Calculated properties

Task: estimate the an optimally tuned hybrid with spin-orbit coupling result for tetragonal SrSiF6 (No. 87).
Answer: computed bandgap 13.50 eV

Task: estimate the DFT-r2SCAN result for orthorhombic BaSiO3 (No. 33).
Answer: E_f -3.23 eV per atom
In the lab, BaSiO3 (P212121) shows a formation enthalpy of -1623.6 kJ/mol (298 K).

Task: estimate the DFT-HSE06 result for LuBi2O4Cl (P4/mmm).
Answer: computed bandgap 2.49 eV

Task: estimate the r2SCAN+U result for orthorhombic K2FeO4 (No. 62).
Answer: computed minimum direct energy gap 2.14 eV

Task: estimate the r2SCAN+U result for triclinic Na4FeOF4 (No. 2).
Answer: mass density 3.35 g/cc and decomposition energy ΔE_d (compound minus competing phases) 65 meV per atom

Q: What does G0W0 with the Bethe-Salpeter equation (from r2SCAN) give for orthorhombic LiBO2 (No. 19)?
A: The lowest direct exciton energy (G0W0+BSE) is 10.43 eV and the computed exciton binding energy E_b accounted for in the optical band gap is 1.26 eV.

Task: estimate the DFT-PBE result for orthorhombic K4TlI5 (No. 20).
Answer: computed bandgap 3.64 eV

Q: What does DFT-PBE give for rocksalt LaO?
A: The E_f is -2.82 eV per atom.

Q: What does DFT-PBE give for marcasite-type MnSb2 (Pnnm)?
A: The magnetization M is 0.00 Bohr magnetons per atom.

Task: estimate the DFT-r2SCAN result for trigonal Li6Ga2Pb (No. 164) (NM calculation).
Answer: bulk modulus K 35 GPa

Q: What does DFT-PBE give for orthorhombic CsSrI3 (No. 63)?
A: The average volume per atom is 50.2 Å^3/atom.

Q: What does a fit to the RPA's screening (on r2SCAN's bands) give for orthorhombic K6BiH2Br (No. 31)?
A: The screening wave vector is 1.07 Å⁻¹.

Q: What does DFT-PBE give for rhombohedral BeAl2C2 (No. 166)?
A: The E_f is -0.09 eV per atom.

Task: estimate the DFT-r2SCAN result for monoclinic Te4O11F2 (No. 5).
Answer: average volume per atom 11.4 Å^3/atom

Q: What does DFT-r2SCAN give for LiCaAu (Pnma)?
A: The E_f is -0.63 eV per atom.

Task: estimate the DFT-r2SCAN result for tetragonal Tl2AlF4 (No. 139).
Answer: magnetization M 0.00 Bohr magnetons per atom

Task: estimate the r2SCAN+rVV10 result for orthorhombic CsCeCuS3 (No. 63).
Answer: magnetization M 0.00 Bohr magnetons per atom

Task: estimate the r2SCAN+U result for monoclinic Na6Ni3Sn7O20 (No. 11).
Answer: mass density 5.19 g/cc and decomposition energy ΔE_d (compound minus competing phases) 37 meV per atom

Q: What does DFT-r2SCAN give for MgS (F-43m)?
A: The average volume per atom is 22.6 Å^3/atom.
When MgS (Fm-3m) is measured, the volume is 17.61 Å³/atom (diffraction).

Task: estimate the DFT-r2SCAN result for tetragonal SrCu4Sb3 (No. 123).
Answer: average volume per atom 21.0 Å^3/atom

Q: What does DFT-r2SCAN give for hexagonal Tm6PtSi2 (No. 189) (remark: 4f moments left out)?
A: The magnetization M is 0.28 Bohr magnetons per atom.

Q: What does DFT-PBE give for Eu4CdS5 (I4/m)?
A: The maximum atomic magnetic moment μ_max is 6.68 Bohr magnetons, the J_s is 1.27 T, the spin polarization ratio at the Fermi energy (absolute value) is 74 % and the E(lowest non-FM order) − E(FM) is 18 meV per magnetic atom.

Task: estimate the DFT-r2SCAN result for Zr3Co3Ge3H2 (P-62m).
Answer: bulk modulus K 172 GPa

Q: What does DFT-r2SCAN give for orthorhombic Ta3O7F (No. 35)?
A: The E_f is -3.16 eV per atom.